DFT results

- monoclinic Sn5Se5S (space group C2/m), (1 0 0) facet, thickness t = 6.1 Å: DFT (PBEsol) work function Φ 4.78 eV
- MoIrAl, (001) thin film, film thickness ca. 11 Å, Miller–Bravais indices {10-10} in the hexagonal parent, Cu substitution at the outermost Al positions: HISS density of electronic states g(E) within roughly 0.2 eV on either side of the Fermi level 0.547 states/eV per atom
- GaAl4As5 (space group I-4m2), (100) surface, 6.0 Å film: vdW-DF3-opt2 VBM depth below vacuum 5.47 eV
- tetragonal Ti2FePt2CuAl2 (space group P-4m2): PBEsol+DMFT largest paramagnetic-state d-shell local moment at long times 1.463 Bohr magnetons, max. instantaneous d moment 2.068 Bohr magnetons
- NbMo8 (space group I4/mmm), (110) surface, 13.3 Å film: DFT (r2SCAN) work function Φ 4.53 eV
- monoclinic ordered Sr0.5Ca0.5O2 (space group C2/m), (0 1 0) facet, thickness t = 7.1 Å: vdW-DF3-opt1 electron affinity (EA) 1.76 eV
- hexagonal Sc6PtSe2 (space group P-62m), (10-10) facet, thickness t = 19.4 Å: MACE-MPA-0 (machine-learned potential) specific surface energy 0.59 J m⁻²
- monoclinic CoRhAs2S2 (space group P21): MACE-MPA-0 (machine-learned potential) formation energy from the elements -0.52 eV/atom
- tetragonal SnGeSi4 (space group I-4m2), (1 0 0) facet, d_slab = 8.0 Å, hydrogen termination: hybrid DFT (HSE06) calculated bandgap energy 1.47 eV
- In2Ga2Se3Te, neutral Se vacancy (site 3 of 3) in a sheet, 32-atom cell: HISS+SOC calculated widest gap in the density of states around EF 1.725 eV, calculated E_gap (HOMO-LUMO) 1.725 eV
- triclinic Ca3RhZn3 (space group P-1), neutral vacancy on the Zn sublattice (7-fold site), 28 atoms per supercell: hybrid DFT (HSE06) density of electronic states g(E) within roughly 0.4 eV on either side of the Fermi level 0.481 states/eV per atom
- ThAu2In, (110) film, about 12 Å thick, with Ag for the outermost Au: DFT (r2SCAN) calculated bandgap energy 0.00 eV
- orthorhombic In5Al (space group Fmmm), neutral Al antisite on the In site (10-fold site), 24 atoms per supercell: HISS density of electronic states g(E) within roughly 0.4 eV on either side of the Fermi level 0.394 states/eV per atom
- A15 V3Sn: hybrid DFT (HSE06) volume 14.8 A^3/atom [lab value: volume = 15.39 Å³/atom (diffraction)]
- HoCu2In (space group Fm-3m): OFR2 net magnetic moment μ 0.91 Bohr magnetons per atom
- monoclinic Pb3Zr2TiO9 (space group Cm), Bi on the Zr site, 1/6 substitution: WC total spin moment per cell 1 Bohr magnetons, max. atomic spin moment ms 0.171 Bohr magnetons